{"formula": "La2RuSi2", "sg": "C2/m", "xc": "r2SCAN", "⟨V_Bader⟩(La) [Å³]": 24.2, "⟨V_Bader⟩(Ru) [Å³]": 21.7, "⟨V_Bader⟩(Si) [Å³]": 22.2}
{"formula": "Ca3Cu2O5", "sg": "Immm", "xc": "r2SCAN", "b-axis hole effective mass [mₑ]": 0.40, "c-axis hole effective mass [mₑ]": 3.5, "hole effective mass along [100] [mₑ]": 40}
{"formula": "K2CoCr4O14·2H2O", "sg": "P-1", "xc": "r2SCAN+U", "O–H nearest-neighbor distance [Å]": 0.97, "Cr–O nearest-neighbor distance [Å]": 1.59, "Co–O nearest-neighbor distance [Å]": 2.02, "K–O nearest-neighbor distance [Å]": 2.76}
{"formula": "Rb3OBr", "sg": "Pnma", "xc": "r2SCAN+rVV10", "⟨V_Bader⟩(Rb) [Å³]": 29.4, "⟨V_Bader⟩(O) [Å³]": 21.9, "⟨V_Bader⟩(Br) [Å³]": 44.1}
{"formula": "Ca3NiAg", "sg": "P21/m", "xc": "r2SCAN", "logarithmic volume derivative of the magnetic moment": 2.64, "bulk modulus B [GPa]": 32.8}
{"formula": "Pd6Ge2S", "sg": "P-62m", "xc": "r2SCAN", "volume [Å³ per atom]": 15.0}
{"formula": "CeTiAsO2", "sg": "Cmcm", "xc": "r2SCAN", "volume [Å³ per atom]": 15.2}
{"formula": "Sc8RhZn2", "sg": "C2/m", "xc": "r2SCAN", "plasma frequency [eV]": 1.92, "v_F,rms [×10⁵ m/s]": 2.17, "interconnect figure of merit ρλ [×10⁻¹⁶ Ω m²]": 30.5, "lowest Drude plasma frequency [eV]": 1.65, "ω_p,max [eV]": 2.13, "figure of merit ρλ along the optimal transport axis [×10⁻¹⁶ Ω m²]": 26.3}
{"formula": "Y2MnO2Se2", "sg": "C2/m", "xc": "r2SCAN", "m_n* at 9° to the bc-plane normal [mₑ]": 1.2, "m_e* along b [mₑ]": 1.3, "electron effective mass at 9° from the c axis [mₑ]": 1.4}
{"formula": "SrAg2Ge2", "sg": "I4/mmm", "xc": "r2SCAN", "volume [Å³ per atom]": 21.5, "expt.": "volume = 21.49 Å³/atom (diffraction)"}
{"formula": "Pd4Au3Sb", "sg": "I4/mmm", "xc": "r2SCAN", "CIELAB lightness": 81, "a*": -1, "b* (CIELAB color)": 4, "chroma C*": 5}
{"formula": "PbAtBr2", "sg": "C2/m", "xc": "r2SCAN shifted to the HSE06 gap with spin–orbit coupling", "zero-frequency electronic refractive index": 2.37, "ε_∞": 5.61, "real refractive index (589 nm)": 2.60, "optical birefringence (λ → ∞)": 0.641, "Δn at 589 nm": 0.875, "direct optical absorption onset E_onset at 1 μm⁻¹ [eV]": 1.74}